First-principles data

[r²SCAN-L] MgAuCu2 (P4/mmm, No. 123): D(E) averaged from about 0.4 eV below to about 0.4 eV above EF = 0.312 states/eV per atom
[PBEsol+DMFT] MnAuAg(110) surface (I4mm, No. 107), 4.7 Å thick layer: largest persistent d-electron local moment in the paramagnet = 4.019 Bohr magnetons, maximum short-time (τ = 0) d-shell moment = 4.077 Bohr magnetons
[r2SCAN meta-GGA] ordered Sr0.5Ca0.5Si0.25Ge0.75N (Pm, No. 6) (remark: doubtful: the cell and its end members may not have kept one structure): SrCaGe2N2–SrCaSi2N2 mixing energy (P21/m endmembers as reference) = 9.964 meV atom⁻¹
[HSE06 hybrid DFT] RbNa2AcI6 (R3), neutral Na vacancy (site 2 of 2), 30-atom cell: calculated largest spacing between adjacent energy levels near the Fermi level = 4.779 eV, calculated energy separation between the highest filled and lowest empty states = 0.000 eV, net spin magnetization integrated over the cell = 1 Bohr magnetons, maximum site-projected spin moment = 0.127 Bohr magnetons
[vdW-DF2] CaNiAl(010) surface (Pbcm, No. 57), 3.7 Å thick layer (remark: doubtful): work function = 2.88 eV
[HSE06 hybrid DFT] Pb4Sn2Mg2Te7S (P1): calculated band gap Eg = 0.94 eV
[GAM] VNi2Ga (P4/mmm), (110) surface, 5.6 Å film: D(E) averaged from about 0.2 eV below to about 0.2 eV above EF = 1.028 states/eV per atom
[PBEsol+DMFT] Mn7Co (Fm-3m, No. 225), copper atom occupying a cobalt lattice site (Cu_Co), substitution level 1/4: largest persistent d-electron local moment in the paramagnet = 0.725 Bohr magnetons, maximum short-time (τ = 0) d-shell moment = 2.147 Bohr magnetons
[rev-vdW-DF2] WMo3S2Te6 (P3m1), Sb substituting for Te (site 5 of 6), 1 in 18: unit cell dimension a = 3.444 angstrom, lattice parameter c = 27.08 angstrom, average distance from the dopant site to its 3 nearest neighbors = 2.795 angstrom, relative change in mean atomic volume = -0.270 %
[DFT (PBEsol)] ScVP2O8 (C2/m, No. 12), neutral vacancy on the oxygen sublattice (v_O) (site 2 of 3), 36 atoms per supercell: calculated energy separation between the highest filled and lowest empty states = 0.131 eV
[DFT-LDA] PdNiIn3(11-20) surface (P-3m1, No. 164), 8.9 Å thick layer (remark: doubtful: it includes the strain energy of another functional's geometry): surface energy σ = 1.24 J m-2
[rev-vdW-DF2] ordered Sn1.5Si0.5GeN4 (Cm, No. 8) (remark: doubtful: it includes the strain energy of another functional's geometry): Sn3Ge3N8–Sn3Si3N8 mixing energy (Imm2 endmembers as reference) = -7.354 meV atom⁻¹
[MS-B86bl] Nb2Si25C27 (I-4m2), middle pair (remark: doubtful: the moment doesn't fit the electron count, so bands are partly filled on this k-mesh): net spin magnetization integrated over the cell = 0.661 Bohr magnetons, maximum site-projected spin moment = 0.208 Bohr magnetons
[r²SCAN+rVV10] PtAgCuAl9 (P4mm, No. 99): D(E) averaged from about 0.4 eV below to about 0.4 eV above EF = 0.282 states/eV per atom
[PET-OMat-S (machine-learned potential)] Cs3Rb2AuBi2(10-10) surface (R-3m, No. 166), 5.5 Å thick layer: surface energy σ = 0.16 J m-2
[DFT (PBEsol)] Cd3SSeTe(010) surface (Cc, No. 9), 11.3 Å thick layer: electron affinity χ = 4.37 eV
[HSE06 hybrid DFT] 4H-PbI2 (P6_3mc, No. 186), bismuth atom occupying a lead lattice site (Bi_Pb), 25% Bi doping (remark: doubtful: the run may have ended in a false, metastable or unconverged electronic or spin state): calculated largest spacing between adjacent energy levels near the Fermi level = 1.658 eV, calculated energy separation between the highest filled and lowest empty states = 0.000 eV, net spin magnetization integrated over the cell = 0.125 Bohr magnetons, maximum site-projected spin moment = 0.075 Bohr magnetons; vs measured: PbI2 (P63mc): optical gap 2.55 eV (nanostructure, 4 nm, 4 K, exciton photoluminescence peak wavelength)
[DFT (PBEsol)] ordered HfSnS3.5Se0.5 (Pm, No. 6), bismuth atom occupying a tin lattice site (Bi_Sn) (next to 4 S and 2 Se), substitution level 1/4 (remark: doubtful): net spin magnetization integrated over the cell = 0.000 Bohr magnetons, maximum site-projected spin moment = 0.000 Bohr magnetons
[PET-OMat-S (machine-learned potential)] Ag2Cu7(11-20) surface (P-31m, No. 162), 9.1 Å thick layer: surface energy σ = 1.25 J m-2
[r2SCAN meta-GGA] HfNi2Cu (I4/mmm), (100) surface, 7.5 Å film: surface energy σ = 2.34 J m-2
[SevenNet-l3i5 (machine-learned potential)] GaAl6P6As (R3m, No. 160), neutral vacancy on the aluminum sublattice (V_Al) (site 3 of 6), 42-atom supercell, referenced to the pure elements: defect formation enthalpy ΔHf = 3.89 eV
[HSE06 hybrid DFT] wurtzite InAs, niobium atom occupying an indium lattice site (Nb_In), substitution level 1/18 (remark: doubtful): calculated largest spacing between adjacent energy levels near the Fermi level = 0.316 eV, net spin magnetization integrated over the cell = 2 Bohr magnetons; vs measured: InAs (wurtzite, P63mc): band gap 0.44 eV (nanostructure, 300 K, polarized photocurrent spectroscopy)
[r²SCAN+rVV10+SOC] Ti5Sn3 (P63/mcm), Bi substituting for Ti (8-fold site), 1 in 20: substitutional energy = 3.62 eV
[DFT-LDA] ScNbGe (P4/nmm) (remark: doubtful: it includes the strain energy of another functional's geometry): ΔHf = -0.68 eV atom⁻¹
[r2SCAN meta-GGA] BaMg3Ga2 (P-1), neutral Ba vacancy, 36-atom cell: D(E) averaged from about 0.4 eV below to about 0.4 eV above EF = 0.480 states/eV per atom
[DFT (PBEsol)] Ba3Pd2Zn4(110) surface (C2/m, No. 12), 8.3 Å thick layer: calculated band gap Eg = 0.00 eV
[HSE06 hybrid DFT] Ni6SiSb (P4/mmm, No. 123), tin atom occupying a silicon lattice site (Sn_Si), substitution level 1/4: D(E) averaged from about 0.4 eV below to about 0.4 eV above EF = 0.358 states/eV per atom
[DFT (PBEsol)] HfZr3N (Pm-3m, No. 221), neutral vacancy on the hafnium sublattice (V_Hf), 40-atom supercell, referenced to the pure elements (remark: doubtful): defect formation enthalpy ΔHf = 2.21 eV
[B1WC] AlB2P2As (C2, No. 5): calculated largest spacing between adjacent energy levels near the Fermi level = 1.368 eV, calculated energy separation between the highest filled and lowest empty states = 1.368 eV
[MS1] KLa2TaO6 (R3, No. 146), neutral tantalum antisite on the lanthanum site (Ta_La) (site 2 of 2), 30-atom supercell, referenced to the pure elements (remark: doubtful: it includes the strain energy of another functional's geometry): defect formation enthalpy ΔHf = 4.80 eV
[DFT (PBEsol)] Ta4AlSi (I422) (remark: without LO-TO splitting): ω_max(Γ) = 467 cm⁻¹
[r2SCAN meta-GGA] Nb2WSe2S4 (Cm, No. 8): D(E) averaged from about 0.4 eV below to about 0.4 eV above EF = 0.318 states/eV per atom